Compound & Symmetry & System & Method & Mean atomic volume [Å3/atom] & experimental value \\
\hline
Ga$_{2}$CrO$_{6}$ & P$\bar{3}$1m & - & r2SCAN+rVV10 & 9.3 & - \\
YAgGe & P$\bar{6}$2m & - & GGA-PBE & 20.9 & - \\
CsPd2PbSn & I4mm & - & GGA-PBE & 30.9 & - \\
La$_{2}$Co$_{2}$Ga & C2/c & - & r²SCAN & 20.4 & - \\
BaRhGe$_{3}$ & I4mm & - & GGA-PBE & 21.6 & - \\
PtO$_{2}$N$_{2}$Cl$_{6}$ & P2$_{1}$/c & - & r2SCAN+rVV10 & 19.8 & - \\
Rh$_{2}$GeSb & P2$_{1}$/c & - & r²SCAN & 16.9 & - \\
Ba$_{2}$Mo$_{3}$ReP$_{4}$ & P4$_{2}$/mcm & - & GGA-PBE & 20.9 & - \\
MnAu$_{4}$ & I4/m & - & r²SCAN & 17.1 & - \\
trinickel tetrasulfide (Ni$_{3}$S$_{4}$) & P$\bar{3}$m1 & - & GGA-PBE & 14.4 & Ni3S4 (Fd-3m): volume 15.10 Å³/atom (diffraction) \\
GaAlS$_{3}$ & R$\bar{3}$m & - & HSE06+D3 & 19.1 & - \\
Hf$_{3}$Ti$_{2}$Sn$_{3}$ & P6$_{3}$/mcm & - & r²SCAN & 20.4 & - \\
CrB-type zirconium monosilicide & - & - & GGA-PBE & 17.7 & volume 17.49 Å³/atom (diffraction) \\
tetragonal sodium aluminum hydride & - & - & rev-vdW-DF2 & 11.4 & volume 11.92 Å³/atom (diffraction) \\
SmRh$_{2}$ & Fd$\bar{3}$m & - & r²SCAN & 18.0 & volume 17.61 Å³/atom (diffraction) \\
KCaSb & P4/nmm & - & r2SCAN+rVV10 & 38.4 & - \\
potassium hexabromostannate (K$_{2}$SnBr$_{6}$) & P4/mnc & - & r2SCAN+rVV10 & 31.8 & - \\
zinc orthovanadate (Zn$_{3}$V$_{2}$O$_{8}$) & R$\bar{3}$m & - & r²SCAN & 11.0 & - \\
sodium tantalate (NaTaO$_{3}$) & R3c & - & r²SCAN & 11.8 & NaTaO3 (Pnma): volume 12.54 Å³/atom (diffraction) \\
Ba4Pd9Ag4 & R-3m & - & r²SCAN & 21.8 & - \\
ScBe$_{3}$AlC$_{3}$ & P2$_{1}$/m & - & r²SCAN & 9.1 & - \\
Y$_{2}$ZrNi$_{2}$ & R$\bar{3}$ & - & r²SCAN & 21.0 & - \\
SnNbS$_{2}$ & P$\bar{3}$m1 & - & r²SCAN & 21.4 & SnNbS2 (P63/mmc): volume 20.78 Å³/atom (diffraction) \\
La$_{3}$AsS$_{3}$ & R3c & - & r2SCAN+rVV10 & 24.6 & - \\
RhPtSb$_{2}$ & P$\bar{3}$m1 & - & BEEF-vdW & 20.9 & - \\
NaAuH$_{2}$ & R$\bar{3}$m & - & r²SCAN & 14.4 & - \\
Ba$_{2}$NbO$_{4}$ & I4/mmm & non-spin-polarized & r2SCAN+rVV10 & 15.9 & - \\
TiPtAu & P4/nmm & - & r²SCAN & 16.2 & - \\
Ni$_{2}$AuSn$_{4}$ & R$\bar{3}$m & - & r²SCAN & 19.7 & - \\
eta2-CuAl & - & - & r²SCAN & 13.7 & volume 14.03 Å³/atom (diffraction) \\
CaCo3Ru3P4 & P-6m2 & - & GGA-PBEsol & 12.6 & - \\
Sr$_{2}$CaTeO$_{6}$ & I4/m & - & r²SCAN & 13.9 & Sr2CaTeO6 (P21/c): volume 13.91 Å³/atom (diffraction) \\